Simulation summary

Compound  Space group  Case  experiment  Theory  Remark  Highest phonon wavenumber at q = 0 (without LO–TO splitting) [cm-1]
trigonal Ge2Sn4Se5Te  P3m1  -  -  N12  without LO-TO splitting  176
tetragonal LaAuGa6  P4/mmm  at a pressure of 5 GPa  -  DFT-PBEsol  without LO-TO splitting  279
tetragonal CaNbP  P4/nmm  -  -  PET-MAD-S 1.6 (machine-learned potential)  without LO-TO splitting  315
V5Cu  Cmmm  -  -  HISS  without LO-TO splitting  291
AuAgIn4  P4/mmm  -  -  SevenNet-l3i5 (machine-learned potential)  without LO-TO splitting  119
rhombohedral ZnSiO3  R3c  -  -  DFT-HSE06  without LO-TO splitting  852
tetragonal Ga2SbBi  I-42d  -  -  DFT-PBEsol  without LO-TO splitting  209
Ca2HfOS3  Immm  -  -  DFT-r2SCAN  without LO-TO splitting  526
Ba2LaTaO6  I4/m  -  -  PET-MAD-S 1.6 (machine-learned potential)  without LO-TO splitting  772
hexagonal MoSiC2  P63mc  -  -  SevenNet-l3i5 (machine-learned potential)  without LO-TO splitting  911
Zr4Sn2CN  P-3m1  -  -  PET-OMat-S (machine-learned potential)  without LO-TO splitting  561
Cu2SnCl6  R3  -  -  r2SCAN+D3(BJ)  without LO-TO splitting  296
tetragonal BaZrO3  I4/mcm  strained +3% in shear between [110] and [001]  unstrained BaZrO3 (cubic perovskite, Pm-3m): highest zone-centre phonon = 516 cm⁻¹ (single crystal, infrared reflectivity with Kramers-Kronig analysis)  DFT-r2SCAN  without LO-TO splitting  796
monoclinic K2Cd2OSe2  C2/m  +3% (010) biaxial strain, out-of-plane dimension fixed  -  SevenNet-0 (machine-learned potential)  without LO-TO splitting  453
Cd5HgS6  P3m1  -  -  DFT-r2SCAN  without LO-TO splitting  294
orthorhombic Al2B4N3P3  C222  -  -  DFT-r2SCAN  without LO-TO splitting  899
tetragonal ordered In0.5Al0.5S  I4/mcm  -  -  PET-OMAD-S (machine-learned potential)  without LO-TO splitting  501
Rb2HgSiSe4  I-42m  -  -  DFT-PBEsol  without LO-TO splitting  391
orthorhombic NbW  Cmme  -  -  DFT-PBEsol  without LO-TO splitting  228
trigonal ScSnIO6  P312  -1.2% (0001) biaxial strain  -  DFT-r2SCAN  without LO-TO splitting  657
hexagonal delafossite YCuO2  -  -0.8% (10-10) biaxial strain  -  DFT-PBEsol  without LO-TO splitting  745
LaGeNO2  Imma  -  -  DFT-PBEsol  without LO-TO splitting  768
trigonal Ti2Sn3S7Se3  P3m1  uniaxially strained by +1.5% along [11-20], zero transverse strain  -  rVV10  without LO-TO splitting  336
orthorhombic ZnSiN2  -  +1% (001) biaxial strain  -  DFT-PBEsol  without LO-TO splitting  912
orthorhombic Mg2GeO4  Imma  uniaxially strained by +2% along [001], zero transverse strain  unstrained Mg2GeO4 (Fd-3m): highest zone-centre phonon = 777 cm⁻¹ (powder, Raman)  PET-OMat-S (machine-learned potential)  without LO-TO splitting  738
monoclinic BaLi2SiTe3Se  Cm  -  -  DFT-r2SCAN  without LO-TO splitting  398
BaSr3O4  Pm-3m  at 4 GPa  -  DFT-r2SCAN  without LO-TO splitting  317
monoclinic ordered Cs0.4Li0.6At  C2/m  -  -  DFT-PBEsol  without LO-TO splitting  299
cubic LiYPdSi  F-43m  -  -  SevenNet-0 (machine-learned potential)  without LO-TO splitting  350
tetragonal La2Zn2PSbO2  P4mm  ε_[100] = +1.5%, uniaxial  -  DFT-r2SCAN  without LO-TO splitting  419
monoclinic MgGeO3  P21/m  +2.4% (001) biaxial strain  unstrained MgGeO3 (R-3): highest zone-centre phonon = 722 cm⁻¹ (powder, Raman and infrared spectroscopy)  HSE06+D3  without LO-TO splitting  854
tetragonal Sr2CuZnO4  P4/mmm  -  -  DFT-PBEsol  without LO-TO splitting  749